Calculations on Y4Sb2PBi [P4/mmm] with HSE06 (remark: doubtful: it includes the strain energy of another functional's geometry) yield a formation energy from the elements of -1.36 eV per atom.

With PBEsol, we obtain for Hg3MgSTe3 [Amm2, No. 38] a formation energy from the elements of -0.29 eV per atom.

With r2SCAN+D3(BJ), we obtain for Ti2Zr3S10 [C2/m, No. 12] a formation energy from the elements of -1.75 eV per atom.

With LDA, we obtain for Al6Zn2Rh [P-62m, No. 189] (remark: doubtful: it includes the strain energy of another functional's geometry) a formation energy from the elements of -0.24 eV per atom.

Calculations on PtPd3Fe [Cm, No. 8] with r2SCAN yield a formation energy from the elements of -0.16 eV per atom.

With PET-OMAD-S (machine-learned potential), we obtain for Ga2NbZr3C2 [P3m1, No. 156] a formation energy from the elements of -0.76 eV per atom.

With PBEsol, we obtain for NiPdPt2Fe2 [Cm, No. 8] a formation energy from the elements of -0.14 eV per atom.

With SevenNet-l3i5 (machine-learned potential), we obtain for Pd2Ag6Ru [Immm, No. 71] a formation energy from the elements of 0.19 eV per atom.

Calculations on Al3Pd2Co [P4/mmm, No. 123] with r2SCAN (remark: doubtful: it includes the strain energy of another functional's geometry) yield a formation energy from the elements of -0.77 eV per atom.

Calculations on V6CoRh [Pm-3] with r2SCAN yield a formation energy from the elements of -0.25 eV per atom.

With r2SCAN, we obtain for Sc6Sb5Se [C2/m, No. 12] a formation energy from the elements of -1.26 eV per atom.

Calculations on delta-AlLiO2 with MACE-MPA-0 (machine-learned potential) yield a formation energy from the elements of -2.81 eV per atom. Measurements on AlLiO2 (P41212) find a formation enthalpy of -1190 kJ/mol (298 K, Kubaschewski's thermochemical tables).